Simulation summary

According to SevenNet-0 (machine-learned potential), Mg3N2 (P63/mmc) has a mean atomic volume of 12.9 A^3/atom. According to r²SCAN, Ag₂InAlSe₄ (I4̄, #82) has a min. optical phonon freq. at Γ (imag. as negative) of 25.39 cm^-1. According to LMBJ, MgCd₃Se₃S (R3m, #160) has a direction-averaged hole mass mh (harmonic mean) of 0.610 mₑ. At the PET-OMat-S (machine-learned potential) level, AlP (P4₂/mnm, #136) (at the lattice parameters of AlAs) (remark: without LO-TO splitting) shows a maximum zone-center phonon frequency (no LO-TO splitting) of 385 cm^-1. According to GGA-PBEsol, Hf₃ZrMo₂N₆ (P6̄m2, #187) has a N(E) within ~0.4 eV of EF of 0.518 states/eV per atom, a Voigt–Reuss–Hill shear modulus of 113.1 GPa, an E_VRH of 301.0 GPa, a C11 of 483.4 GPa, a C12 of 179.4 GPa and a C13 of 209.8 GPa. According to r²SCAN, ZnAlAsS (R3m, #160) ((101̄0)-plane biaxial strain: +3%) has a c of 19.64 Å, a ρ_calc of 3.740 g cm⁻³, a nearest-neighbor distance averaged over all atoms of 2.384 Å, a shortest Al–neighbor distance in the first coordination shell of 2.347 Å, a longest Al bond length in the first coordination shell of 2.446 Å and an ε⊥ (normal to the (101̄0) plane) of -1.961 %. At the r²SCAN level, NiCu2Sn2 (P-6m2) (on the lattice of PdCu2Sn2) shows a min. optical phonon freq. at Γ (imag. as negative) of 65.07 cm^-1. According to MS1, Na₂PbBr₄ (Cmmm, #65) has a heat of formation of -1.40 eV/atom. At the PET-MAD-S 1.6 (machine-learned potential) level, ZrTiSi (Ima2, #46) shows a min. optical phonon freq. at Γ (imag. as negative) of 152.5 cm^-1. At the HSE level, Mg₃Cu₂In (P4/mmm, #123) ((001)-plane biaxial strain: +0.75%) shows a N(E) within ~0.2 eV of EF of 0.278 states/eV per atom. At the LDA level, Si₃Ge (Fm3̄m, #225) shows a mean atomic volume of 15.2 A^3/atom. At the r²SCAN level, In₄N₂PAs (Pm, #6) shows a mean atomic volume of 20.9 A^3/atom. At the r²SCAN level, TaMo₆ (R3̄m, #166) ((0001)-plane biaxial strain: +1%) shows an ε⊥ (normal to the (0001) plane) of -0.942 %. At the GGA-PBEsol level, Ba₂Sn₃O₈ (C2/m, #12) ((001)-plane biaxial strain: -0.75%) (remark: without LO-TO splitting) shows a maximum zone-center phonon frequency (no LO-TO splitting) of 595 cm^-1. According to GGA-PBEsol, 2H-GaP ((112̄0)-plane biaxial strain: -1.5%) has a mean atomic volume of 19.6 A^3/atom. Experiment gives unstrained GaP (F-43m) a volume of 20.24 Å³/atom (diffraction). At the HSE level, KF (P63/mmc) shows a calculated Eg (direct) of 7.300 eV. Experimentally, KF (Fm-3m) has a band gap of 10.8 eV.